Simulation summary

optPBE-vdW gives a neutral phosphorus antisite on the gallium site (PGa) (site 3 of 6) in InGa6P3Sb4 (space group Cm) (calculated in a cell of 42 atoms) (remark: doubtful: the moment doesn't fit the electron count, so bands are partly filled on this k-mesh) a cell spin magnetic moment of 0.833 Bohr magnetons and a maximum local spin moment of 0.053 Bohr magnetons.

BEEF-vdW predicts that ZrMn6AlInSn4 (space group P-6m2) has a DOS near EF (about ±0.4 eV) of 0.815 states/eV per atom, a spin polarization ratio near the Fermi energy of -24.87 % and a maximum local spin moment of 2.668 Bohr magnetons.

HSE06 predicts that the (11-20) surface of InGaNAs (space group R3m) (3.7 Å film) has an electron affinity of 3.50 eV.

PBEsol gives a neutral copper antisite on the lanthanum site (CuLa) (15-fold site) in La3Fe2Cu2Si4 (space group Immm) (calculated in a cell of 33 atoms) a DOS near EF (about ±0.4 eV) of 0.691 states/eV per atom.

HSE06 predicts that a gallium atom occupying a zinc lattice site (GaZn) (site 2 of 2) in CdZn2Te3 (space group C222_1) (1-in-8 replacement) has a substitution energy of 1.34 eV.

PBEsol gives the (10-10) face of Fe5Sn (space group P-3m1) (14.2 Å thin film) a work function of 4.21 eV.

LDA predicts that a (10-11) film of Ta5Nb2Ni6 (slab thickness of about 8 Å, indexed in the ordered cell, Nb atoms nearest the surface replaced with Mo) has a DOS near EF (about ±0.2 eV) of 1.076 states/eV per atom.

PBEsol predicts that Hf3Ga3AlTl5 (space group F222) has a DOS near EF (about ±0.4 eV) of 0.333 states/eV per atom and an alloy formation enthalpy from the I4/mmm parent compounds HfGaAl2 and HfGaTl2 of 7.381 meV per atom.

LAK predicts that ordered Hf0.25Zr0.25Ti0.5PdCuAl (space group I-42m) (remark: doubtful: it includes the strain energy of another functional's geometry) has an alloy formation enthalpy from the P-4m2 parent compounds HfTiPd2Cu2Al2 and ZrTiPd2Cu2Al2 of 0.108 meV per atom.

PET-OMat-S (machine-learned potential) predicts that Yb5Si3 (space group P63/mcm) has a formation energy from the elements of -0.74 eV per atom. Measurements on it find a formation enthalpy of -386.4 kJ/mol (298 K, Knudsen effusion mass spectrometry and weight loss).

PBEsol predicts that Ag3Pd3Cd2 (space group Fmmm) has a DOS near EF (about ±0.4 eV) of 0.257 states/eV per atom.

r²SCAN predicts that the (100) face of Nb6VPd (space group I4/mmm) (6.9 Å thin film) has a work function of 4.42 eV.

LDA gives the (11-20) face of ordered Cd0.8Zn0.2S (space group R3m) (4.0 Å thin film) (remark: doubtful: it includes the strain energy of another functional's geometry) a specific surface energy of 0.48 J m⁻².

r²SCAN predicts that the (110) face of Ca3RhSn3 (space group C2/m) (8.4 Å thin film) has a work function of 2.47 eV.

r²SCAN predicts that In6TaVO8 (space group Pmm2) has a hole effective mass mh* harmonically averaged over directions of 0.512 m0.

r²SCAN predicts that a neutral copper vacancy (VCu) (next to 2 Au, 6 Cu and 4 Pt) in Pt2AuCu5 (space group I4/mmm) (calculated in a cell of 32 atoms) has an average outward displacement of the defect's nearest neighbors of -0.021 Å and a largest displacement magnitude among host-lattice atoms of 0.076 Å.

PET-OMAD-S (machine-learned potential) predicts that MgCuPI (space group Pmm2) has a K0 of 44 GPa.

PBEsol predicts that the (100) surface of Fe2NiAs (space group I-4) (9.1 Å film) has a net magnetization of 1.21 μ_B/atom.

HSE06 predicts that the (010) face of ordered GaP0.5Sb0.5 (space group Cm) (4.1 Å thin film) has a theoretical bandgap energy of 2.06 eV.

BEEF-vdW predicts that the (101) face of Ba2La4Sb3O2 (space group I4/mmm) (14.5 Å thin film) (remark: doubtful: it includes the strain energy of another functional's geometry) has a specific surface energy of 0.70 J m⁻².

r²SCAN gives an antimony atom occupying an iridium lattice site (SbIr) in L10 NbIr (1-in-16 replacement) a DOS near EF (about ±0.4 eV) of 0.698 states/eV per atom.

PBEsol+DMFT gives neutral copper at an interstitial site (Cu_i) in Li2ScMnS4 (space group P2/m) (calculated in a cell of 32 atoms) a maximum long-time d-shell magnetic moment in the paramagnetic phase of 4.286 Bohr magnetons and a largest instantaneous d-shell magnetic moment of 4.361 Bohr magnetons.

HSE06 gives Ga substituting for Hg in HgSe (space group P42/mnm) (1 in 16) (remark: doubtful: it includes the strain energy of another functional's geometry) a substitution energy of -0.34 eV.

r²SCAN predicts that the (100) face of Y2Pd2Cu3 (space group C2/m) (4.4 Å thin film) has a mean nearest-neighbor separation of 2.512 Å, a slab thickness between the outermost nuclei of 2.463 Å and a min. internuclear distance of 2.381 Å.

PBEsol predicts that a neutral Ir vacancy in MoIrSi (space group Pnma) (24-atom cell) has a DOS near EF (about ±0.4 eV) of 0.724 states/eV per atom.

r²SCAN gives a neutral molybdenum vacancy (VMo) in ordered W1.5Mo1.5Al (space group R32) (calculated in a cell of 32 atoms) a DOS near EF (about ±0.4 eV) of 0.470 states/eV per atom.

SevenNet-0 (machine-learned potential) gives an oxygen atom occupying a nitrogen lattice site (ON) (4-fold site) in rhombohedral sodium azide (1-in-39 replacement) (remark: doubtful: the cell's symmetry or starting geometry may have kept it from a lower structure) a substitution energy of -1.07 eV.

HSE06 gives a palladium atom occupying a tantalum lattice site (PdTa) in Ba2LaTaO6 (space group R-3) (1-in-4 replacement) (remark: doubtful: it includes the strain energy of another functional's geometry) a substitution energy of 11.47 eV.

PET-MAD-S 1.6 (machine-learned potential) predicts that LaYAl2 (space group P4/mmm) has a polycrystalline shear modulus in the Voigt-Reuss-Hill approximation of 25.18 GPa, a Hill-averaged Young's modulus of 65.12 GPa, a C11 of 62.24 GPa, a C12 of 41.53 GPa, a C13 of 49.78 GPa and a C33 of 72.49 GPa.

r²SCAN gives a cobalt atom occupying a gallium lattice site (CoGa) (site 2 of 3) in ordered In1.5Ga1.5N2As (space group P3m1) (1-in-9 replacement) an a-axis lattice constant of 3.565 Å, a c of 18.39 Å, an average distance from the dopant site to its 3 nearest neighbors of 2.210 Å and a ΔV/V (per-atom volumes) of -0.635 %.

BEEF-vdW predicts that the (010) face of Sr2CoReO6 (space group P2_1/c) (11.0 Å thin film) (remark: not the ground state; doubtful: it includes the strain energy of another functional's geometry) has a specific surface energy of 1.06 J m⁻².

HSE06+D3(BJ) gives a neutral copper vacancy (VCu) (11-fold site) in Cu2Te (copper(I) telluride) (space group Cmcm) (36-atom host supercell, Te-rich regime) (remark: doubtful: it includes the strain energy of another functional's geometry) an energy of formation of 0.77 eV.